Computed values

formula, symmetry, case, method, result, experiment
CoScSi2, Cmcm, compare: mixture, DFT (LDA), calculated Kohn–Sham gap in the local-density approximation (LDA) 0.00 eV, -
BaKSb, F-43m, -, r2SCAN+rVV10, calculated Kane energy E_P of the lowest direct interband transition 0.18 eV, -
WZnCa2N4, P21/m, -, DFT-r2SCAN, formation enthalpy -1.0 eV/atom, -
βII-VLi3O4, -, -, G0W0@r2SCAN, minimum over k of E_c(k) − E_v(k) in r2SCAN-based G0W0 7.06 eV; energy of the minimum direct gap above E_g in r²SCAN-based G₀W₀ 0.06 eV, "optical gap 3.87 eV (single crystal, UV-visible transmission edge)"
BaGeP2Se6, P21, -, DFT-HSE06, calculated minimum direct band gap 2.92 eV, -
KRbSe, F-43m, -, r2SCAN+rVV10, net magnetic moment μ 0.0 μB per atom, -
Sr3Li4Si2N6, C2/m, -, DFT-r2SCAN, ε(0) 21, -
Sn2I3Br, R-3m, -, DFT-HSE06, calculated energy gap 2.2 eV, -
ZrSBr, Pmmn, "wavelength: 633, thickness: 10", r2SCAN+rVV10, lowest of the three principal plasma energies 0.59 eV; photon-energy span of the optically clear window above the lowest-lying plasmon mode 0.29 eV; R at 633 nm 40 %; negative of the ratio of the real to the imaginary part of the permittivity at 633 nm 0.00; L* 60; a* 20, -
Ta3Bi4Sr8SbO24, P-1, -, DFT-HSE06, volume per atom 15 A^3/atom, -
ThSe2, P21/m, -, DFT-HSE06, calculated minimum direct band gap 0.88 eV, -
Cs4ZnGe3Cl12, Cm, -, r2SCAN+rVV10, net magnetic moment μ 0.0 μB per atom, -
alpha-AlCaF5, -, -, "at 0 K, the Pockels tensor", max. clamped EO coefficient r_ij 0.00 pm/V; clamped (n³r/ε)_max with ε along the field 0.00 pm/V; max. n³r^S 0.00 pm/V, -
SiP, Fm-3m, -, DFT-r2SCAN, formation enthalpy 0.1 eV/atom, SiP (Cmc21): formation enthalpy -61.9 kJ/mol (298 K)
NaKCs, Imma, -, r2SCAN+rVV10, net magnetic moment μ 0.0 μB per atom, -
Al2InNa3F12, C2, -, DFT-r2SCAN, volume per atom 14 A^3/atom, -
TiHf2LiN4, I-4m2, -, DFT-r2SCAN, G-modulus 177.2 GPa; tensile modulus 426 GPa, -
Tl2NiSiSe4, I4/mcm, -, r2SCAN+rVV10, maximum eigenvalue of the hole effective-mass tensor 1.997 m_0; splitting between the top two valence bands at the VBM 0.32 eV; mean effective mass m* of the heavier charge carrier 0.62 m_0; contrast between the preferred directions of electrons and holes 16.7, -
Tl7Cs, R-3m, -, DFT-r2SCAN, formation enthalpy 0.0 eV/atom, -
PdLiSi, Cmcm, -, DFT-PBE, volume per atom 14 A^3/atom, -
Rh3Zr5N, P63/mcm, -, "a learned potential, Reuss's bound at 300 K, on a structure that the potential relaxed and DFT didn't", MLIP-predicted bulk modulus (Reuss average) at 300 K 169 GPa, -
Rh2CsSb2, I4/mmm, -, r2SCAN+rVV10, formation enthalpy -0.6 eV/atom, -
NbNaSe2, P63/mmc, -, DFT-r2SCAN, crystal density 5.56 g/cm3; decomposition energy (negative if stable) -31 meV atom⁻¹; energy of cohesion 4.34 eV/atom, -
BiK2CsF6, Pmmm, -, "PBEsol, harmonic", "softest optical mode frequency at q = 0 in GGA-PBEsol (negative if unstable) 41 cm-1; highest zone-centre vibrational frequency in PBEsol neglecting LO–TO splitting 366 cm-1; min ω_ph(q) over cell-doubling q (PBEsol, < 0 if imaginary) 21 cm-1; PBEsol frequency of the most unstable phonon mode (negative, or 0 if no mode is unstable) 0 cm-1; maximum lattice vibrational frequency at the PBEsol level 399 cm-1; centroid of the PBEsol phonon density of states 169 cm-1", -